DFT results

crystal & space group & case & measured & theory & result \\
\hline
Pb2SnTiO6 & R3m & - & - & GW (G0W0@PBE) & calculated smallest valence-to-conduction band gap at the same k-point 3.709 eV \\
rhombohedral Al4C3 & R-3m & - & volume 11.42 Å³/atom (diffraction) & DFT (PBEsol) & volume 11.6 A^3/atom \\
trigonal Mg$_{2}$STe & P3m1 & - & - & DFT (r2SCAN) & volume 27.7 A^3/atom \\
orthorhombic In$_{5}$P$_{2}$As$_{2}$Sb & Imm2 & (001)-plane biaxial strain: -3% & - & GFN1-xTB (tight binding) & strain energy per atom 8.758 meV/atom; mean in-plane stress σ$_{∥}$ (positive = tensile) -1.676 GPa \\